Compound	Symmetry	Functional	Poisson's ratio (Voigt–Reuss–Hill average)	Longitudinal acoustic velocity (polycrystalline average) [km s⁻¹]	Transverse wave speed cT in a polycrystalline solid [km s⁻¹]	Debye temperature from elastic constants [K]	experiment
fcc scandium	-	PBEsol	0.296	5.293	2.849	330.4	Sc (P63/mmc): Poisson's ratio = 0.269, longitudinal speed of sound = 5.57 km/s, transverse speed of sound = 3.07 km/s (polycrystal, transducer transit time); Sc (α, P63/mmc): Debye temperature = 345.3 K (0 K, calorimetric)
Zn4SnSiO8	F-43m	rigid-ion Morse (force field)	0.349	6.062	2.918	446.4	-